Benchmark for Mg3P2 (Ia-3)

Density. Calculations give 2.08 g/cm³ with r²SCAN+rVV10, 2.044 g/cm³ with PBE and 2.07 g/cm³ with r2SCAN. In the lab it is 2.055 g/cm³.

Volume. Calculations give 21.53 Å³/atom with PBEsol, 21.66 Å³/atom with r2SCAN, 21.93 Å³/atom with PET-OMat-S (machine-learned potential), 21.92 Å³/atom with PBE, 21.53 Å³/atom with r²SCAN+rVV10 and 21.62 Å³/atom with MACE-MPA-0 (machine-learned potential). In the lab it is 21.65 Å³/atom (diffraction).

Lattice constant a. Calculations give 12.01 Å with r2SCAN, 11.89 Å with LDA and 12.06 Å with PBE. In the lab it is 12.01 Å (Mn2O3 type), 12.03 Å (cubic, anti-Mn2O3 type), 12 Å (cI80) and 12.04 Å (D5_3 (bixbyite type), diffraction).

Band gap. Calculations give 2.29 eV with HSE06@PBE, 1.97 eV with r2SCAN, 2.24 eV with HSE06, 2.69 eV with TASK, 1.92 eV with r²SCAN+rVV10, 1.60 eV with PBE+D3(BJ), 2.68 eV with DD-r²SCANH, 2.62 eV with an optimally tuned hybrid, 1.61 eV with PBE, 1.47 eV with PBEsol, 1.77 eV with RPBE and 2.78 eV with GW (G0W0 from r²SCAN). Experiment gives 1.6 eV (approximate value).

Formation energy. Calculations give -0.812 eV/atom with r²SCAN+rVV10, -0.681 eV/atom with MACE-MPA-0 (machine-learned potential), -0.698 eV/atom with PBE, -0.824 eV/atom with r2SCAN, -0.659 eV/atom with PBEsol, -0.691 eV/atom with LDA and -0.683 eV/atom with PET-OMat-S (machine-learned potential). Experiment gives -464.6 kJ/mol, or -0.9631 eV/atom (formation enthalpy, 298 K, relative to white phosphorus) and -464.42 kJ/mol, or -0.96269 eV/atom (formation enthalpy, 298 K).